First-principles data

According to DFT-LDA, Bi6Se2Te7 in #12 (remark: doubtful: it includes the strain energy of another functional's geometry) has a ΔE_f of -0.21 eV per atom.
According to HSEsol, a two-dimensional crystal of In4TeS3 (biaxially strained in plane by +3%) has a theoretical smallest valence-to-conduction band gap at the same k-point of 2.427 eV.
At the r2SCAN meta-GGA level, LaCa2CP in #99 (P = 6 GPa) shows a ΔV/V_0 of -14.20 %.
According to DFT (PBE), In2ScYN4 in #10 (remark: doubtful) has a hole effective mass m_h* harmonically averaged over directions of 0.608 m_0.
At the PW91+U level, a two-dimensional crystal of LuGdBr6 shows a maximum local spin moment of 7.015 μB.
At the LDA (VWN) level, tolbachite (CuCl2) shows a maximum local spin moment of 0.000 μB. In experiments on CuCl2 (C2/m), the ordered moment is 0.5 μB (for Cu, at 2 K, by neutron diffraction, on a powder).
According to PBE+D2, ZrCl4 in #13 (P = 1.5 GPa) (remark: doubtful) has a hole effective mass m_h* harmonically averaged over directions of 1.517 m_0.
At the DFT (PBE) level, Si3C in #160 (P = 20 GPa) shows a volume per atom of 12.1 Å³/atom.
At the DFT (PBE) level, Ti3CN2 in #164 (+0.5% isotropic strain within the (11-20) plane) shows an E_strain of 0.858 meV/atom and an average in-plane normal stress (+ tensile, − compressive) of 2.800 GPa.
At the DFT (PBEsol) level, Zn3SeTe2 in #119 (remark: doubtful) shows a low-frequency dielectric constant of 11.4.
According to DFT (PBE), L11 PtCu in R-3m has a volume per atom of 14.0 Å³/atom.
According to DFT (PBE), Cu3BeO4 in #8 has a volume per atom of 10.2 Å³/atom.